Calculated properties

- A15 Mo₃Ga in Pm3̄n: r²SCAN mean atomic volume 15.1 Å³/atom [measured: volume = 15.11 Å³/atom (300 K, diffraction)]
- NbMo in P4/mmm, periodic 3/3 multilayer: vdW-DF2 DOS within ~0.4 eV of EF 0.753 states/eV per atom
- Hf₂CN in P3̄m1: PBEsol cell length a 3.169 Å, c-axis length 5.459 Å, ρ 13.39 g cm⁻³, average distance from each atom to its closest neighbor 2.276 Å
- gamma-molybdenum monocarbide in P6̄m2, under 10 GPa: PBEsol ρλ figure of merit for basal-plane transport 14.85 10⁻¹⁶ Ω m², c-axis resistivity scaling figure of merit (ρ0λ) 18.02 10⁻¹⁶ Ω m²
- AlBN₂ in P3m1, uniaxial ε_[11̄00] = -2.25%, ε⊥ = 0: PBEsol calculated energy gap 3.85 eV
- Heusler YPd₂Pb: PET-OMAD-S (machine-learned potential) G_VRH 25.73 GPa, VRH Young's modulus 71.26 GPa, elastic constant C11 121.7 GPa, elastic constant C12 94.00 GPa, elastic constant C44 38.95 GPa, Voigt-Reuss-Hill Poisson ratio ν_VRH 0.385
- H-phase Ti₂AlN, (0001) in-plane biaxial strain of -1%: PBEsol ρ(300 K) 17.2 μΩ·cm [measured: unstrained Ti2AlN (P63/mmc): resistivity = 25 μΩ cm (ceramic)]
- AuCuAl in F4̄3m: r²SCAN DOS within ~0.2 eV of EF 0.347 states/eV per atom, avg. Fermi velocity vF 12.12 10⁵ m/s, elastic constant C11 127.7 GPa, elastic constant C12 114.1 GPa, elastic constant C44 -0.41 GPa, ħω_p (directional average) 9.167 eV
- zinc-blende ZnSe in F4̄3m: r²SCANh calculated minimum direct band gap 2.547 eV [measured: band gap = 2.58 eV (sphalerite, at Γ)]
- TiGe in P6₃/mmc: r²SCAN mean atomic volume 21.4 Å³/atom
- ZrTiSi₄ in F222: PBE DOS within ~0.2 eV of EF 0.356 states/eV per atom
- cubic lithium antimonide: SCAN calculated energy gap 1.03 eV [measured: band gap = 1.25 eV (β)]
- RuCuAl₂ in P4/mmm: r²SCAN elastic-constant Debye temperature TD 526.9 K
- WMoGeSi3 in P4mm: r²SCAN phonon-induced electrical resistivity parallel to the basal plane at 300 K 15.63 μΩ·cm, ρc (phonon-limited, 300 K) 10.63 μΩ·cm, electron-phonon coupling strength λ 0.079, electron mean free path at 300 K 43.51 nm
- Li₈SeS₃ in Pm3̄m: PBEsol+D3 calculated energy gap 3.33 eV
- IrHg₂ in P4/mmm: PET-OMAD-S (machine-learned potential) (remark: without LO-TO splitting) top zone-centre optical mode 187 cm⁻¹